Calculated properties

Formula, Symmetry, System, Method, Remark, Result, expt.
wurtzite indium phosphide, P63mc, uniaxial [0001] strain of +3.6%, Vashishta (force field), -, V/N 26.2 Å³ per atom, unstrained InP (F-43m): volume 25.27 Å³/atom (diffraction)
CPH6F, -, sheet, DFT (PBE), doubtful, CBM depth below vacuum 2.33 eV, -
CsRbLi4Cl6, C2/m, +0.5% biaxial strain parallel to (001), SevenNet-l3i5 (machine-learned potential), -, V/N 24.8 Å³ per atom, -
tungsten disulfide (WS2), -, "ultrathin sheet, +4% in-plane biaxial strain", DFT (PBE), -, computed VBM–CBM gap 0.92 eV, -